Simulation summary

PBEsol run on Ta6C5 (C2/m) finished: formation energy from the elements = -0.71 eV atom⁻¹
PBEsol run on Ag2BeSiO4 (Pc) finished: average Ag-site bond length (4 nearest neighbors) = 2.385 angstrom
r2SCAN run on Sr3HfPb2O9 (Cmmm) finished: electron effective mass m* = 0.22 m₀
SevenNet-0+D3(BJ) (machine-learned potential) run on ordered Ge0.5Si2.5N4 (Pm), -1.6% (001) biaxial strain finished: strain-induced change in total energy = 7.376 meV per atom, mean in-plane normal stress in the tension-positive convention = -6.952 GPa
MACE-MPA-0 (machine-learned potential) run on GaAlO3 (R-3) finished: average volume per atom = 9.4 Å^3/atom
LDA run on ZrTe2, sheet, in-plane εxx = εyy = +3% (remark: without LO-TO splitting) finished: highest optical phonon frequency at Γ = 209 cm-1
LDA run on α-Ge3N4, +3% (0001) biaxial strain finished: mean in-plane normal stress in the tension-positive convention = 10.57 GPa
HSE06@PBE run on BiSbSe2Te, sheet, in-plane εxx = εyy = +1.5% finished: computed band gap Eg = 1.26 eV
PBE run on Ba2TiSnO6 (Pmm2), +1.5% biaxial strain in the (001) plane finished: a-axis lattice constant = 4.159 angstrom, b lattice parameter = 8.263 angstrom, c = 4.128 angstrom, crystal density = 6.289 g/cc, mean nearest-neighbour distance = 2.158 angstrom, shortest Ti–neighbor distance in the first coordination shell = 1.817 angstrom
PBE run on orthorhombic TiNiSi (Pnma), +1.5% uniaxial strain along [010] finished: DOS within ~0.4 eV of EF = 0.582 states/eV per atom, strain-induced change in total energy = 1.676 meV per atom, axial stress under uniaxial loading (tensile positive) = 2.851 GPa
PBE run on CdMnS2 (C2/m), +3% (001) biaxial strain finished: a-axis lattice constant = 6.721 angstrom, b lattice parameter = 3.863 angstrom, c = 6.140 angstrom, crystal density = 4.822 g/cc, mean nearest-neighbour distance = 2.669 angstrom, shortest Cd–neighbor distance in the first coordination shell = 2.775 angstrom
PBE run on Y3TlZnP4 (P-43m), -0.8% uniaxial strain along [111] finished: a-axis lattice constant = 6.476 angstrom, crystal density = 4.038 g/cc, mean nearest-neighbour distance = 2.636 angstrom, shortest Zn–neighbor distance in the first coordination shell = 2.495 angstrom, maximum first-shell bond length around zinc = 2.498 angstrom, average transverse strain = 0.334 %
SevenNet-l3i5 (machine-learned potential) run on FeNi3B3 (Cc) finished: bulk modulus B0 = 220 GPa
PBEsol run on Sn4Se3S (Pm-3m), +1.2% biaxial strain in the (111) plane finished: computed band gap Eg = 0.00 eV [experiment: unstrained Sn4Se3S (alloy, Pnma): band gap 0.94 eV (300 K)]
r2SCAN+rVV10 run on Sc4InBAs6 (P3m1) finished: computed smallest direct gap = 0.259 eV
PBE+U run on CsCdFeF6 (Imma) finished: net magnetization = 0.00 μ_B/atom
PBE run on HgMnSi (F-43m) (remark: not the ground state; without LO-TO splitting) finished: highest optical phonon frequency at Γ = 194 cm-1
r2SCAN run on CrTiCN (P4/mmm), -2% [100] uniaxial strain (remark: not the ground state) finished: net magnetization = 0.70 μ_B/atom
PET-MAD-S 1.6 (machine-learned potential) run on V4C (Pm-3m) (remark: without LO-TO splitting) finished: highest optical phonon frequency at Γ = 737 cm-1
PBE run on RuCoSi4 (P4/mmm) finished: a-axis lattice constant = 3.759 angstrom, c = 5.911 angstrom, crystal density = 5.413 g/cc, mean nearest-neighbour distance = 2.337 angstrom
LDA run on theta-CuGa2, +3% (001) biaxial strain finished: lowest ω_opt(Γ) (< 0 if imaginary) = 74.09 cm-1
PBEsol run on La2FeScO6 (P4/mmm), under 3 GPa (remark: doubtful) finished: maximum local spin moment = 2.084 μB
r2SCAN run on CoNiSi2 (Pmn2_1) finished: crystal density = 6.181 g/cc, mean nearest-neighbour distance = 2.258 angstrom, a-axis lattice constant = 3.177 angstrom, b lattice parameter = 5.129 angstrom, c = 5.731 angstrom, average Co-site bond length (10 nearest neighbors) = 2.463 angstrom
rev-vdW-DF2 run on TaNb2C3 (Immm), -2.25% axial strain along [001] at fixed cross-section finished: DOS within ~0.2 eV of EF = 0.328 states/eV per atom, strain-induced change in total energy = 10.85 meV per atom, axial stress under uniaxial loading (tensile positive) = -14.30 GPa